Benchmark for Er2Zn17 (R-3m)

Volume: calculated: r²SCAN 15.27 Å³/atom | lab: 15.95 Å³/atom (diffraction)